Calculated properties

* KBiTe₂ (R3̄m), (0001) biaxial strain, ε = -0.8%: DFT (PBE) (remark: doubtful) direction-averaged optical dielectric constant 11.37, long-wavelength index of refraction (isotropic average) 3.372
* Sc8InGaAl2N12 (P-1), -1.5% biaxial strain in the (001) plane: r2SCAN meta-GGA (remark: doubtful) direction-averaged optical dielectric constant 8.217, long-wavelength index of refraction (isotropic average) 2.867
* rock-salt SrTe (Fm-3m): r2SCAN meta-GGA direction-averaged optical dielectric constant 5.449, long-wavelength index of refraction (isotropic average) 2.334, birefringence (n_e − n_o) 0.000; vs experiment: refractive index = 2.41 (at 589 nm)
* ordered Ga₀.₅Al₀.₅As (P3m1): DFT (PBEsol) (remark: doubtful) direction-averaged optical dielectric constant 11.72, long-wavelength index of refraction (isotropic average) 3.424
* AlN (aluminum nitride) (Fm3̄m), +2.4% [001]/[110] shear strain: PBE+D3(BJ) direction-averaged optical dielectric constant 5.148; vs experiment: unstrained AlN (P63mc): electronic permittivity = 4.6
* SnGe3O8 (Cmmm): DFT (PBEsol) (remark: doubtful) direction-averaged optical dielectric constant 4.536, long-wavelength index of refraction (isotropic average) 2.130
* CuAu-ordered Ga₀.₅In₀.₅P (P4̄m2), (001) biaxial strain, ε = +2.4%: DFT (PBEsol) (remark: doubtful) direction-averaged optical dielectric constant 11.83
* TeO₃ (tellurium trioxide) (R3̄c), (0001) biaxial strain, ε = -4.5%: DFT (PBEsol) (remark: doubtful) direction-averaged optical dielectric constant 5.324, long-wavelength index of refraction (isotropic average) 2.308
* C (carbon) (Fd3̄m), (001) biaxial strain, ε = -1.5%: DFT (PBE) direction-averaged optical dielectric constant 5.714, long-wavelength index of refraction (isotropic average) 2.390, birefringence (n_e − n_o) 0.044; vs experiment: unstrained C (diamond, Fd-3m): electronic permittivity = 5.7, refractive index = 2.419 (visible); unstrained C (graphite, P63/mmc): size of the birefringence = 0.5 (single crystal)
* P-gold monobromide, (001) biaxial strain, ε = +1.6%: DFT-LDA direction-averaged optical dielectric constant 6.399, long-wavelength index of refraction (isotropic average) 2.530
* ZrSiC₂ (P6₃mc): DFT (PBE) (remark: doubtful) direction-averaged optical dielectric constant 13.92, long-wavelength index of refraction (isotropic average) 3.731
* zinc-blende aluminium phosphide (F4̄3m): DFT (PBEsol) direction-averaged optical dielectric constant 8.300, long-wavelength index of refraction (isotropic average) 2.881, birefringence (n_e − n_o) 0.000; vs experiment: electronic permittivity = 7.54, refractive index = 3.03 (near the band-gap wavelength)
* ordered AlAs₀.₅P₀.₅ (P4̄m2), uniaxially strained by -1.5% along [110]: PBE+D3(BJ) direction-averaged optical dielectric constant 8.821
* zinc-blende scandium mononitride (F4̄3m): DFT (PBE) direction-averaged optical dielectric constant 6.646, long-wavelength index of refraction (isotropic average) 2.578, birefringence (n_e − n_o) 0.000; vs experiment: ScN (Fm-3m): electronic permittivity = 8.3 (film, spectroscopic ellipsometry), refractive index = 2.46
* GaP (gallium(III) phosphide), in the GaAs lattice: DFT (PBE) (remark: doubtful) direction-averaged optical dielectric constant 14.16, long-wavelength index of refraction (isotropic average) 3.763; vs experiment: unstrained GaP (F-43m): electronic permittivity = 9.11 (300 K), refractive index = 3.02
* β-silicon carbide: PBE+D3 direction-averaged optical dielectric constant 6.944, long-wavelength index of refraction (isotropic average) 2.635, birefringence (n_e − n_o) 0.000; vs experiment: electronic permittivity = 6.52, refractive index = 2.63 (3C (β), at 671 nm, approximate); SiC (moissanite, P63mc): size of the birefringence = 0.043 (synthetic)
* ordered Cd₀.₇₅Zn₀.₂₅S (P4̄3m), (001) biaxial strain, ε = -0.5%: DFT (PBEsol) (remark: doubtful) direction-averaged optical dielectric constant 6.360
* B3 calcium sulphide: DFT (PBE) direction-averaged optical dielectric constant 3.611, long-wavelength index of refraction (isotropic average) 1.900, birefringence (n_e − n_o) 0.000
* GeO₂ (germania) (P4₂/mnm), in the TiO₂ lattice: DFT (PBEsol) (remark: doubtful) direction-averaged optical dielectric constant 5.091, long-wavelength index of refraction (isotropic average) 2.256; vs experiment: unstrained GeO2 (P42/mnm): electronic permittivity = 4.1 (in the basal plane); unstrained GeO2 (crystalline, 6-coordinated Ge, P42/mnm): refractive index = 2.016 (at 589 nm, mean over crystal directions if anisotropic)
* alpha-aluminium fluoride (R3̄c), (0001) biaxial strain, ε = +3%: PBE+D3(BJ) direction-averaged optical dielectric constant 1.909, long-wavelength index of refraction (isotropic average) 1.382, birefringence (n_e − n_o) -0.004; vs experiment: unstrained AlF3 (R-3c): refractive index = 1.38 (average index)
* rock-salt lithium hydride, (111) biaxial strain, ε = -2%: DFT (PBEsol) direction-averaged optical dielectric constant 4.803, min. optical phonon freq. at Γ (imag. as negative) 656.9 cm-1; vs experiment: unstrained LiH (Fm-3m): electronic permittivity = 3.61
* ordered Sc₀.₅Al₀.₅N (P4/mmm), (100) biaxial strain, ε = +3%: PW91 (remark: doubtful) direction-averaged optical dielectric constant 9.582, long-wavelength index of refraction (isotropic average) 3.095
* CdZn₃SSe₃ (R3m): DFT-LDA (remark: doubtful) direction-averaged optical dielectric constant 7.357, long-wavelength index of refraction (isotropic average) 2.712
* marcasite-type osmium diphosphide (Pnnm), uniaxially strained by -2% along [100]: DFT (PBEsol) (remark: doubtful) direction-averaged optical dielectric constant 18.06, long-wavelength index of refraction (isotropic average) 4.250
* ilmenite sodium antimonate: DFT-LDA direction-averaged optical dielectric constant 3.382, long-wavelength index of refraction (isotropic average) 1.839, birefringence (n_e − n_o) -0.234; vs experiment: refractive index = 1.75 (powder, commercial grade, about 95% pure), size of the birefringence = 0.21 (at 589 nm, optically negative, rotary compensator)
* Ba₂ScTaO₆ (P4/mmm): DFT (PBE) (remark: doubtful) direction-averaged optical dielectric constant 5.066, long-wavelength index of refraction (isotropic average) 2.251
* SrMg₂N₂ (P3̄m1), -3.6% (0001) biaxial strain, out-of-plane dimension fixed: DFT (PBEsol) direction-averaged optical dielectric constant 6.094, long-wavelength index of refraction (isotropic average) 2.469
* willemite-II silicon nitride, (001) biaxial strain, ε = -1.5%: r2SCAN meta-GGA direction-averaged optical dielectric constant 4.375; vs experiment: unstrained Si3N4 (phase not stated): electronic permittivity = 4
* Li₃N (lithium nitride) (P6/mmm), (101̄0) biaxial strain, ε = +1.5%: DFT (PBE) (remark: doubtful) direction-averaged optical dielectric constant 5.895
* ordered Sc₀.₅In₀.₅N (P3m1): DFT-LDA direction-averaged optical dielectric constant 6.899
* LuF₃ (lutetium trifluoride) (P3̄m1), P = 12 GPa: PBE+D3 direction-averaged optical dielectric constant 2.441, long-wavelength index of refraction (isotropic average) 1.562, birefringence (n_e − n_o) 0.010; vs experiment: LuF3 (Pnma) at ambient pressure: electronic permittivity = 2.367 (along b, 295 K, polarized infrared reflectance), refractive index = 1.525 (at 589 nm)
* Sc3GaN4 (C2/m): DFT (PBEsol) (remark: doubtful) direction-averaged optical dielectric constant 10.13